First-principles data

Calculations on Zr5SnSb3 in No. 193 with r²SCAN yield an average volume per atom of 22.1 A^3/atom. With r2SCAN+rVV10, we obtain for LaGeI in No. 164 an average volume per atom of 32.4 A^3/atom. With r2SCAN+rVV10, we obtain for NiTe2 in No. 15 an average volume per atom of 28.6 A^3/atom. Experimentally, NiTe2 (P-3m1) has a volume of 22.94 Å³/atom (diffraction). Calculations on LiBaYTe3 in Cmcm with r²SCAN yield an average volume per atom of 32.6 A^3/atom. Calculations on K2Sn2BiAs in No. 4 with r²SCAN yield an average volume per atom of 35.7 A^3/atom. With r²SCAN, we obtain for La2Zn in No. 62 an average volume per atom of 29.5 A^3/atom. Calculations on In7GeIrO8 in No. 216 with r²SCAN yield an average volume per atom of 15.4 A^3/atom. With r2SCAN+rVV10, we obtain for ScSCl in No. 59 an average volume per atom of 23.0 A^3/atom. With r²SCAN, we obtain for RaSr2 in P63/mmc an average volume per atom of 65.9 A^3/atom. With rev-vdW-DF2, we obtain for InGa3Se2S2 in No. 156 an average volume per atom of 24.7 A^3/atom. Calculations on PbFCl-type LaOCl with r2SCAN+D4 yield an average volume per atom of 19.5 A^3/atom. Experimentally, it has a volume of 19.46 Å³/atom (diffraction). Calculations on Na2Ta3O6 in No. 182 with r2SCAN+rVV10 yield an average volume per atom of 11.8 A^3/atom.